Calculated properties

When ZrB2 (P6/mmm) is measured, the volume is 10.18 Å³/atom (diffraction).
Task: estimate the DFT-LDA result for AlB2-type ZrB2 [P6/mmm].
Answer: V/N 9.9 Å^3/atom

Task: estimate the GGA-PBEsol result for NbPd [Pmma].
Answer: enthalpy of formation -0.30 eV atom⁻¹

Task: estimate the GGA-PBEsol result for PtCuAl2 [I4/mmm].
Answer: bulk modulus 170 GPa

Task: estimate the PET-MAD-S 1.6 (machine-learned potential) result for Na3OI [Pm-3m].
Answer: mean κ_lat (T = 300 K) 1.966 W/(m K) and isotropic average of the lattice thermal conductivity tensor at 300 K in the absence of isotopic disorder 1.966 W/(m K)

Q: What does DFT-LDA give for Cs3OI [Pm-3m]?
A: The lowest ω_opt(Γ) (< 0 if imaginary) is -97.07 cm⁻¹.

Q: What does DFT-LDA give for Hf6Nb2CrIn3 [Cmmm] (remark: doubtful: it includes the strain energy of another functional's geometry)?
A: The enthalpy of formation is -0.12 eV atom⁻¹.

Q: What does GGA-PBEsol give for ScAgSe2 [R3m] (+3% uniaxial strain along [0001])?
A: The V/N is 23.0 Å^3/atom.

Task: estimate the HSE result for Hf4CuGa [I422] (on the lattice of Ta4CuGa).
Answer: lowest ω_opt(Γ) (< 0 if imaginary) 78.60 cm⁻¹

Q: What does MACE-MPA-0 (machine-learned potential) give for CdInAsS [R3m] (-0.75% uniaxial strain along [0001])?
A: The V/N is 28.0 Å^3/atom.

Task: estimate the r²SCAN result for HfNbC [Fmmm].
Answer: electron-phonon coupling strength λ 0.572 and average distance an electron travels between collisions at 300 K 5.826 nm

Q: What does r2SCAN+D3(BJ) give for TiNbSe4 [P2/m] (-2% biaxial strain in the (001) plane) (remark: without LO-TO splitting)?
A: The ω_max(Γ) is 325 cm⁻¹.

Q: What does PET-MAD-S 1.6+D3(BJ) (machine-learned potential) give for NaLi2BiBr6 [R-3] (+1.5% biaxial strain in the (0001) plane)?
A: The strain energy is 1.599 meV/atom and the mean in-plane stress (negative in compression) is 0.596 GPa.